Crystal  Space group  Case  measured  Theory  Remark  Calculated bandgap [eV]
Cu$_{5}$YBa$_{2}$S$_{6}$  C2/m, monoclinic  +1.5% (100) biaxial strain  -  HSE06  -  1.99
CuBiSbCl  R3m  at 1 GPa  -  LDA  -  0.26
MoSTe  P-3m1, trigonal  -  -  PBE+D3(BJ)  doubtful: the gap is so narrow that the bands may be crossed or inverted  0.03
orthorhombic SnSe  Pnma, orthorhombic  -2.4% (100) biaxial strain  unstrained SnSe (orthorhombic (GeS-type, Pnma)): band gap = 0.89 eV (single crystal, 300 K, optical absorption)  PBE0@PBE  doubtful: the k-points may have missed a band edge, or a crossing of bands  1.21
monoclinic HfO$_{2}$  P2$_{1}$/c, monoclinic  -  band gap = 6.0 eV (monoclinic, approximate)  GW (G0W0@PBE)  -  5.62
ScYbSi$_{2}$  Amm2, orthorhombic  +1.5% (100) biaxial strain  -  PBEsol  -  0.00
SrNi2Ag3  P6/mmm  -0.5% biaxial strain in the (0001) plane  -  PBEsol  -  0.00
MgO  Fm-3m  +3% biaxial strain in the (001) plane  unstrained MgO (rocksalt, Fm-3m): band gap = 7.77 eV (300 K)  PBE  -  4.05
SnZrSe$_{4}$  -  sheet, under an in-plane biaxial strain of +3%  -  HSE06  -  0.24
cubic La$_{2}$O$_{3}$  Ia-3, cubic  -  La2O3 (C-form, Ia-3): optical gap = 5.6 eV (film, onset of strong absorption, UV absorption edge)  PBE  -  3.54
NaLiCl2  P4/mmm  -3% biaxial strain in the (001) plane  -  GW (G0W0@PBE)  -  8.38
BaB$_{2}$C$_{6}$  Amm2, orthorhombic  -  -  r2SCAN  -  0.41
Na2NiAlF7  Imma  -  -  HSE06  -  6.33
LaTaO4  P-4m2  -  -  r2SCAN  -  2.38
Al$_{4}$Sr  I4/mmm, tetragonal  -0.8% (100) biaxial strain  -  PBEsol  -  0.00
Ga$_{2}$AlInO$_{6}$  No. 146  (0001) in-plane biaxial strain of -3%, no out-of-plane cell relaxation  -  HSE06@PBE  -  4.61
IrRuSi$_{4}$  P4/mmm, tetragonal  -  -  AM05  -  0.00
wurtzite SiC  -  -0.75% (0001) biaxial strain  unstrained SiC (2H, P63mc): band gap = 3.3 eV (indirect)  r2SCAN  -  2.56
cubic SnCsBr$_{3}$  Pm-3m, cubic  +2% uniaxial deformation along [110], cell otherwise fixed  -  GLLB-SC  -  1.51
Zn$_{7}$CdS$_{6}$Te$_{2}$  P3m1, trigonal  -  -  HSE06@PBE  -  0.97
Sb2AsClI2  Pmc21  -  -  r2SCAN+D3(BJ)-ATM  -  0.57
NbTaCs$_{2}$O$_{6}$  Fm-3m, cubic  under 2.5 GPa pressure  -  HSE06@PBE  -  3.27
ordered GaAs$_{0.5}$Sb$_{0.5}$  P3m1, trigonal  biaxially strained by +3% in the (0001) plane, cell otherwise fixed  unstrained GaAs0.5Sb0.5 (alloy, F-43m): band gap = 0.81 eV  PBE  -  0.00
ZrHfBa$_{2}$O$_{6}$  Fm-3m, cubic  under 3 GPa pressure  -  r2SCAN  -  3.96
NiCo2Si3  P4/mmm  -  -  PBE  -  0.00
LuScSi2S7  C2  at 8 GPa  -  PBEsol  -  1.35
GaIn$_{2}$As$_{2}$Sb  I4mm, tetragonal  -  -  r2SCAN+SOC  -  0.00
TiScLa$_{2}$O$_{6}$  Fm-3m, cubic  same cell size and shape as La$_{2}$ScAlO$_{6}$  -  LAK  -  0.00
PbCaO$_{2}$  Pmma, orthorhombic  -  -  SCAN  -  1.53
AlSb  -  +4.5% (111) biaxial strain  unstrained AlSb (F-43m): band gap = 1.58 eV (indirect)  PBE0  -  1.55
GeSiO4  P21/c  +1% uniaxial strain along [100], other dimensions held  -  PBEsol  -  2.62
M-YTaO4  C2/c  -  band gap = 5.0 eV (transmittance)  PBE0@PBE  -  6.60